Simulation summary

compound  symmetry  case  observed  theory  remark  electron band mass [mₑ]
Pb2Ti4O9F2  C2/m  ε_biax = -1% in the (010) plane  -  PBEsol  -  1.68
KRhS2  R3m  -  -  HSE06  -  0.42
barium calcium niobium oxide Ba3Ca2Nb4O15  P3m1  -  -  TASK  -  1.07
rubidium potassium thallium iodide RbK2Tl3I6  C2/m  -  -  TASK  -  0.60
TlCdSbBr6  P312  -  -  HSE06  -  1.08
strontium copper oxide SrCu2O2  I41/amd  [110] axis strained uniaxially by +1.5%  -  PBEsol  -  0.32
Co2BiAsS2  P21  -  -  mBJ  -  1.94
Al4Se4TeS  Pmm2  ε_biax = +1.5% in the (100) plane  -  PBEsol  -  0.28
alpha-Ga2O3  R-3c  -  Ga2O3 (alpha (corundum, rhombohedral), R-3c): electron mass = 0.297 m_e (film, in the basal plane, infrared ellipsometry)  rSCAN  -  0.24
huanzalaite (magnesium tungstate)  -  (001)-plane biaxial strain: +1%, cell clamped out of plane  -  LDA  -  2.10
C10H12Sb2O4  P-1  -  -  HSE06+D3(BJ)  -  1.64
Sr2Pb2Mg2P2BiSb  Cm  -  -  HSE06  -  0.39
C8H18N2O4  C2/m  at 2 GPa  -  r²SCAN+D3(BJ)  doubtful  1.83
AgAlSTe  P1  ordered P1 structure with 58% unlike-atom pairs  -  PBEsol  -  0.17
AuAsO2  C2/m  -  -  LDA  -  0.46
Ba3As2S8  P-3m1  -0.75% biaxial strain in the (0001) plane  -  BLYP  -  0.38
Rb2K2Mg2SnSi  Amm2  lattice fixed to that of Rb2K2Cd2SnSi  -  PBEsol  doubtful: the gap is so narrow that the bands may be inverted  0.12
zinc aluminum tin nitride ZnAl2SnN4  I-42m  -  -  r2SCAN  -  0.22
Zn2SeO  P-4m2  -  -  r2SCAN  -  0.13
C17H22B10  P-1  -  -  r²SCAN+D4  doubtful: the cell isn't fully relaxed  5.85
Ca4TiSiO8  Cmmm  -  -  r2SCAN  doubtful  1.23
KAg2PCl6  R3  -  -  r²SCAN+D3(BJ)  -  2.30
orthopyroxene magnesium metagermanate  -  (001)-plane biaxial strain: -2.25%, cell clamped out of plane  -  PBEsol  -  0.37
2H-molybdenum ditelluride  -  ε_biax = -0.75% in the (11-20) plane  -  HSE06  doubtful  0.47